CaCrP2O7 (space group Cc) was studied in r2SCAN+U, where its ΔHf equals -2.7 eV per atom. Within r2SCAN, Ca2MgZn4ON4 (space group P21/m) is found to have a ΔHf of -0.9 eV per atom. BeZnC (space group F-43m) was studied in r2SCAN, where its ΔHf equals 0.4 eV per atom. Within r2SCAN, WIrGa (space group F-43m) is found to have a ΔHf of -0.3 eV per atom. GaAl3N4 (space group Pm) was studied in HSE06, where its ΔHf equals -1.3 eV per atom. Within r2SCAN, Ti2WOs (space group Fm-3m) is found to have a ΔHf of -0.3 eV per atom. In2BiSe (space group I41/amd) was studied in r2SCAN+rVV10, where its ΔHf equals -0.3 eV per atom. Ga3Mo4TeSe10 (space group P321) (no spin) was studied in r2SCAN+rVV10, where its ΔHf equals -0.7 eV per atom. Within r2SCAN, HgIn2Se4 (space group I-42m) is found to have a ΔHf of -0.6 eV per atom. GeSi7As6 (space group C2/m) was studied in r2SCAN, where its ΔHf equals -0.1 eV per atom. Within r2SCAN, Ag2TeO3 (space group P21/c) is found to have a ΔHf of -0.7 eV per atom. Within r2SCAN, Pd5CdAs (space group P4/mmm) is found to have a ΔHf of -0.4 eV per atom. Within r2SCAN+rVV10, Ge3SiTe6 (space group R3) is found to have a ΔHf of 0.0 eV per atom. Within HSE06, paraelectric LiNbO3 is found to have a ΔHf of -2.6 eV per atom. Experimentally, LiNbO3 (R3c) has a formation enthalpy of -1338 kJ/mol, or -2.774 eV/atom. Within r2SCAN, CsAl3Si (space group Pnma) is found to have a ΔHf of 0.0 eV per atom. LaRhC2 (space group P41) was studied in r2SCAN+rVV10, where its ΔHf equals -0.5 eV per atom. Zr2B3 (space group Cmcm) was studied in r2SCAN, where its ΔHf equals -0.9 eV per atom. Within HSEsol, BaYHfN3 (space group C2/c) is found to have a ΔHf of -1.6 eV per atom. Within r2SCAN, Sc2Sb (space group P4/nmm) is found to have a ΔHf of -0.9 eV per atom. Within r2SCAN+U, Cu2MoO4 (space group Ibam) is found to have a ΔHf of -1.3 eV per atom. Within r2SCAN, Sc3Mg7N2 (space group R-3m) is found to have a ΔHf of -0.7 eV per atom. Ba7Sr2Si12O15(CN2)6N8 (space group P1) was studied in PBE0, where its ΔHf equals -1.8 eV per atom. Within r2SCAN+rVV10, PtTe4 (space group P4/m) is found to have a ΔHf of -0.1 eV per atom. Y2Be3B6O15 (space group Cc) was studied in r2SCAN+rVV10, where its ΔHf equals -3.0 eV per atom. PtSeS (space group F-43m) was studied in HSE06, where its ΔHf equals -0.5 eV per atom. Within r2SCAN, Sn3Ge5Si2O20 (space group Cmm2) is found to have a ΔHf of -2.0 eV per atom. V2Si2O7 (space group P-1) was studied in r2SCAN+U, where its ΔHf equals -2.8 eV per atom. CaTaN2 (space group P63/mmc) was studied in r2SCAN, where its ΔHf equals -1.4 eV per atom. In the lab, CaTaN2 (R-3m) shows a formation enthalpy of -643.7 kJ/mol, or -1.668 eV/atom (powder, high-temperature oxide melt drop solution calorimetry). Within r2SCAN+rVV10, Mg4Pt4GeSb3 (space group P-43m) is found to have a ΔHf of -0.7 eV per atom. CaGe3Se4 (space group Cc) was studied in B3LYP, where its ΔHf equals -0.7 eV per atom. Within r2SCAN+rVV10, Ag6SiO4(SO4) (space group I41/amd) is found to have a ΔHf of -1.1 eV per atom. Cs2PtSe16 (space group P-4b2) was studied in r2SCAN+rVV10, where its ΔHf equals -0.3 eV per atom.